Simulation summary

Formula  Symmetry  Case  measured  Theory  Remark  Calculated band gap [eV]
BaSrMg4As4  C2/m  -  -  HSE  -  1.81
Sc2PS  P4/mmm  -  -  LAK  -  0.00
CaIn2O4  P21/m  -  CaIn2O4 (orthorhombic, Pnma): band gap 3.88 eV (powder, diffuse reflectance)  M05  -  4.40
PtCu  Pm-3m  -  -  HSE  -  0.00
Zr2Co2Cu  Immm  -  -  HSE  -  0.00
LaIr  R-3m  -  -  optB88-vdW  -  0.00
ZnB2O4  C2/c  -  -  WC  -  4.41
AgNi4Zn5  P4/mmm  -  -  r²SCAN  -  0.00
Sc2S2Te  Immm  (100) plane strained biaxially by +3%  -  DFT-LDA  -  0.26
YSc2InN4  P4mm  (001) plane strained biaxially by +1.5%  -  HSE  -  1.47
AgLuZn  P-62m  -  -  AM05  -  0.00
TlBiS2  R3m  -  TlBiS2 (R-3m): band gap 0.4 eV  GLLB-SC  -  1.64
InGaAl2Sb2As2  Cm  -  -  AM05  -  0.18
RbAu  Fm-3m  in the CsAu lattice  -  PBEsol+D3(BJ)+SOC  -  2.25
β-MoSi2  -  (10-10) plane strained biaxially by +1.2%  -  GGA-PBEsol  doubtful: the gap is so narrow that the bands may be crossed or inverted  0.05
Cd4Hg2S3TeSe2  Cm  -3.6% biaxial strain in the (001) plane, other dimensions held  -  HISS  -  1.08
V2S5  P21/m  (001) plane strained biaxially by -0.5%  -  DFT-LDA  -  0.00
Ag2Cu3  C2/m  in the Pd2Cu3 lattice  -  HSE  -  0.00
Te  P3121  -  band gap 0.33 eV  GW (G0W0 from r²SCAN)  -  1.05
IrCu2Al  I4/mmm  on the lattice of NiCu2Al  -  r²SCAN+rVV10  -  0.00
Ti2SnO6  P-31m  -  -  r²SCAN  -  2.40
InAsO4  Cmcm  -  -  mTASK  -  3.44
delafossite AgAlO2  R-3m  -  band gap 3.2 eV (3-layer polytype, powder, diffuse reflectance)  GW (G0W0 from HSE06)  -  3.39
NbWRu6Si4  I4/mmm  +1% uniaxial strain along [001]  -  HISS  -  0.00